Simulation summary

1. GeSb₂STe₃ in R3m, 2D sheet, 1L nanosheet: rev-vdW-DF2 (remark: doubtful) CBM depth below vacuum 4.43 eV
2. Pb₂SeTe(112̄0) slab in R3̄m, t_film = 4.5 Å: PBEsol calculated electronic band gap 1.26 eV [experimental value: bulk PbSe0.5Te0.5 (alloy, Fm-3m): band gap = 0.3 eV (300 K, optical gap)]